Simulation summary

At the MACE-MPA-0 (machine-learned potential) level, TiSiC$_2$ (R3m) shows an average volume per atom of 11.8 Å3/atom.
According to MACE-MPA-0 (machine-learned potential), InGaP$_2$ (Cm) has an average volume per atom of 23.9 Å3/atom.
According to MACE-MPA-0 (machine-learned potential), Lu$_2$TaNbO$_8$ (P2) has an average volume per atom of 12.1 Å3/atom.
At the GGA-PBEsol level, Si$_3$GeN$_4$O$_2$ (P1) shows an average volume per atom of 12.4 Å3/atom.
At the GGA-PBE level, Na$_2$AuSb (Cmcm) shows an average volume per atom of 26.4 Å3/atom. As measured, it has a volume of 25.62 Å³/atom (diffraction).
At the GGA-PBE level, Mg$_8$SiGe$_3$ (Pm-3m) shows an average volume per atom of 21.8 Å3/atom.
According to r²SCAN, ZnAl2Se4 (I-4) has an average volume per atom of 24.2 Å3/atom. Experiment gives it a volume of 23.58 Å³/atom (diffraction).
According to GGA-PBEsol, hcp Li (P63/mmc) has an average volume per atom of 20.1 Å3/atom. In the lab, it shows a volume of 21.34 Å³/atom (78 K, diffraction).
According to SevenNet-0 (machine-learned potential), AlB$_2$ (P6/mmm) has an average volume per atom of 8.6 Å3/atom.
According to GGA-PBEsol, NaLi$_2$Sc$_3$N$_3$Cl$_3$ (Cm) has an average volume per atom of 14.7 Å3/atom.
According to GGA-PBE, W$_2$Cr$_2$P$_3$N (P3m1) has an average volume per atom of 12.7 Å3/atom.
According to GGA-PBEsol, RuCoSi$_2$ (P2$_1$) has an average volume per atom of 11.9 Å3/atom.